PET-OMat-S+D3(BJ) (machine-learned potential) run on Rb2LiAsF6 (Fm-3m), -1.2% uniaxial strain along [001] finished: atomic volume = 15 Å³/atom
DFT (r2SCAN) run on α-caesium lead iodide (#221) finished: atomic volume = 51 Å³/atom; vs lab value: CsPbI3 (Pnma): volume = 44.39 Å³/atom (293 K, diffraction)
DFT (r2SCAN) run on AcAgSeO6 (P312) finished: atomic volume = 14 Å³/atom
hybrid DFT (HSE06) run on Ge₄SeTe₃ (#8) finished: atomic volume = 26 Å³/atom
r2SCAN+rVV10 run on SnGeSeTe (#6), under biaxial strain of +3% in the (001) plane finished: atomic volume = 29 Å³/atom
DFT (PBEsol) run on YScZnIn (P-43m) finished: atomic volume = 22 Å³/atom
MACE-MPA-0 (machine-learned potential) run on In7Te (Fm-3m), -1.5% uniaxial strain along [110] finished: atomic volume = 28 Å³/atom
DFT (r2SCAN) run on ZnAl2SnO6 (R3), R3 order with 77% unlike pairs finished: atomic volume = 10 Å³/atom
MS1 run on MgHgSn2O6 (R3) finished: atomic volume = 12 Å³/atom
optB88-vdW run on PbCaTe₂ (#123) finished: atomic volume = 34 Å³/atom
DFT (r2SCAN) run on Hg₂TlNaSb₂ (#164) finished: atomic volume = 30 Å³/atom
r2SCAN+D3(BJ) run on C10H24P2O4 (C2/m), at 2 GPa finished: atomic volume = 8 Å³/atom
DFT (r2SCAN) run on Al₂NiCr (#123) finished: atomic volume = 13 Å³/atom
WC run on InGaAl₈As₄Bi₆ (#6) finished: atomic volume = 29 Å³/atom
DFT (PBEsol) run on D022 TiAl3 (I4/mmm) finished: atomic volume = 16 Å³/atom
hybrid DFT (HSE06) run on GaInS₃ (#169), under biaxial strain of -2% in the (0001) plane finished: atomic volume = 23 Å³/atom
DFT (PBEsol) run on RhCu5 (R32) finished: atomic volume = 12 Å³/atom
DFT (PBEsol) run on Ni₃Co₃Pd (#160) finished: atomic volume = 11 Å³/atom
hybrid DFT (HSE06) run on In₈La₂SrBa₅ (#139), under biaxial strain of +1% in the (100) plane finished: atomic volume = 37 Å³/atom
DFT (r2SCAN) run on HfMnO4 (P21/c) finished: atomic volume = 11 Å³/atom
DFT (r2SCAN) run on GaZnAg₂Y₄ (#166) finished: atomic volume = 23 Å³/atom
MACE-MPA-0 (machine-learned potential) run on hexagonal WC (P-6m2) finished: atomic volume = 10 Å³/atom; vs lab value: volume = 10.38 Å³/atom (300 K, diffraction)
MACE-MPA-0 (machine-learned potential) run on Al₂Mn₆O (#164) finished: atomic volume = 15 Å³/atom
vdW-DF run on Sb₃Se₄ (#166) finished: atomic volume = 30 Å³/atom